{"formula": "bcc molybdenum", "xc": "revPBE", "atomic volume [Å³/atom]": 16.0, "expt.": "volume = 15.57 Å³/atom (diffraction)"}
{"formula": "ferric chloride (FeCl₃)", "sg": "Pm-3m, No. 221", "xc": "DFT-PBE", "maximum spin magnetic moment on a single atom [μB]": 3.599, "expt.": "FeCl3 (R-3): ordered moment = 4.3 μB (for Fe, 4.2 K)"}
{"formula": "CaCdHg₆S₈", "sg": "P-42m, No. 111", "xc": "DFT (LDA)", "elastic constant C44 [GPa]": 17.84, "Poisson's ratio (Voigt–Reuss–Hill average)": 0.402, "longitudinal wave speed c_L in a polycrystal [km/s]": 3.449, "transverse wave speed c_T in a polycrystalline solid [km/s]": 1.395, "elastic-constant Debye temperature T_D [K]": 160.2}
{"formula": "InAl2NP2", "sg": "I-4m2", "xc": "DFT-PBE", "remark": "doubtful: the gap is so narrow that the bands may be inverted", "hole conductivity effective mass (directional harmonic mean) [mₑ]": 0.164}
{"formula": "wurtzite magnesium sulfide", "sg": "P6₃mc, No. 186", "xc": "GW (G0W0@PBE)", "computed minimum direct band gap [eV]": 5.123}
{"formula": "scandium tantalate (ScTaO₄)", "sg": "C2/c, No. 15", "xc": "DFT-PBEsol", "remark": "doubtful: it includes the strain energy of another functional's geometry", "structural energy difference relative to the P-4m2 form [meV atom⁻¹]": -78.61}
{"formula": "thallium(I) chloride (TlCl)", "sg": "Fm-3m, No. 225", "case": "+0.75% strain applied along the [001] axis", "xc": "DFT-PBE", "atomic volume [Å³/atom]": 34.8, "expt.": "unstrained TlCl (Pm-3m): volume = 29.68 Å³/atom (diffraction)"}
{"formula": "CdHg3Se4", "sg": "P-43m", "case": "-0.5% biaxial strain in the (001) plane", "xc": "Stillinger-Weber (force field)", "lowest optical-branch frequency at the BZ center (negative for an imaginary mode) [cm^-1]": 66.10}